We ran HSE06, corrected for spin-orbit coupling on monoclinic WO₂ and found that its ΔEf is -1.9 eV atom⁻¹. In experiments on WO2 (P21/c), the formation enthalpy is -589.5 kJ/mol, or -2.037 eV/atom (298.15 K).
When SmPd₂Al₃ intermetallic in P6/mmm is calculated with OFR2, the lattice parameter a is 5.374 Å and the lattice parameter c is 4.206 Å. When it is measured, a = 5.397, c = 4.199 Å (single crystal, 20 K, single-crystal neutron diffraction).
When bismuth cadmium sulfide (Bi₂CdS₄) in C2/m is calculated with PBE, the lattice parameter a is 13.311 Å, the b lattice parameter is 4.028 Å, the lattice parameter c is 14.952 Å and the β angle is 116.02 deg. In experiments on Bi2CdS4 (C2/m), a = 13.12, b = 3.986, c = 14.623 Å (single crystal, 296.2 K, single-crystal X-ray diffraction, on the paper's own axes).
We ran r²SCAN+D4 on yttrium boride (YB₄) in P4/mbm and found that its V/N is 10 Å^3/atom. Measurements on it find a volume of 10.16 Å³/atom (diffraction).
We ran optB88-vdW on CrCl3 in C2/m and found that its calculated smallest direct gap is 1.71 eV. Experimentally, CrCl3 (C2/m) has an optical gap of 3.1 eV (monoclinic layered, optical transmission).
When Cr3Si-type V₃Ge is calculated with PBEsol, the ΔEf is -0.4 eV atom⁻¹. Experiment gives it a formation enthalpy of -141.2 kJ/mol (cubic, 298 K).
When Cu₆Sn₅ intermetallic in C2/c is calculated with PBE0, the bulk modulus K is 88 GPa. Experimentally, it has a bulk modulus of 84.4 GPa (ultrasonic pulse-echo).
We ran AM05 on cesium bismuth selenide (CsBi₃Se₅) in Pnma and found that its calculated smallest direct gap is 1.08 eV.
When argyrodite Ag₈GeS₆ is calculated with LDA (remark: it relaxed far from the starting structure), the V/N is 18 Å^3/atom. As measured, Ag8GeS6 (Pna21) has a volume of 19.99 Å³/atom (diffraction).
When europium gold antimonide (EuAuSb) in P6₃/mmc is calculated with r²SCAN+rVV10, the longitudinal sound velocity is 3.21 km s⁻¹, the shear wave velocity is 1.78 km s⁻¹ and the TD is 196 K.
We ran r²SCANh on alpha-MnSO₄ (remark: in its own antiferromagnetic order) and found that its total magnetic moment per atom is 0.0 Bohr magnetons per atom.
When CsErZnSe3 in Cmcm is calculated with PBEsol, the ΔEf is -1.4 eV atom⁻¹.
When Fe₃Al₂Si₃O₁₂ in Ia-3d is calculated with r²SCAN0, the lattice parameter a is 11.460 Å. Measurements on it find a = 11.525 Å (garnet, synthetic, anhydrous).
When TiB in Pnma is calculated with B3LYP, the lattice parameter a is 6.127 Å, the b lattice parameter is 3.043 Å and the lattice parameter c is 4.572 Å. As measured, it has a = 6.14, c = 4.57 Å (polycrystal, Debye-Scherrer X-ray powder diffraction, on the paper's own axes).
We ran PBE0 on samarium aluminum oxide (SmAlO₃) in Pnma (remark: of the electrons alone, at long wavelengths) and found that its n is 1.98 and its optical birefringence is 0.0320.
We ran optB88-vdW on L21 Ni₂ZrAl and found that its lattice parameter a is 6.119 Å. Experiment gives it a = 6.12 Å.
When B2 YRh in Pm-3m is calculated with BEEF-vdW, the lattice parameter a is 3.448 Å. In the lab, YRh (Pm-3m) shows a = 3.41 Å (CsCl type, 298 K).
We ran r²SCAN0 on KSb in P21/c and found that its calculated Eg is 2.0 eV. Experiment gives it a band gap of 0.9 eV.
When orthorhombic LiBH₄ is calculated with rVV10, the calculated Eg is 6.8 eV.
When Li₂SO₄·H₂O in P2₁ is calculated with r²SCAN+rVV10, the cohesive energy is 4.30 eV atom⁻¹.
When barium tantalum selenide (Ba₃Ta₂Se₉) in P2₁/c is calculated with vdW-DF3-opt2, the V/N is 28 Å^3/atom. In the lab, Ba3Ta2Se9 (P21/c) shows a volume of 28.37 Å³/atom (273 K, diffraction).
We ran DD-RSH-CAM with spin-orbit coupling on spinel ZnGa₂O₄ in Fd-3m (geometry: r2SCAN) and found that its calculated Eg is 5.8 eV.
When rock salt BaSe (cell and ions relaxed in r2SCAN+rVV10) is calculated with DD-RSH-CAM with spin-orbit coupling, the calculated smallest direct gap is 3.50 eV. Measurements on it find a smallest direct gap of 3.66 eV (NaCl structure, 2 K, at X).
When Th3Si2 in P4/mbm is calculated with LDA, the ΔEf is -0.7 eV atom⁻¹. When it is measured, the formation enthalpy is -279.6 kJ/mol, or -0.5796 eV/atom (298 K).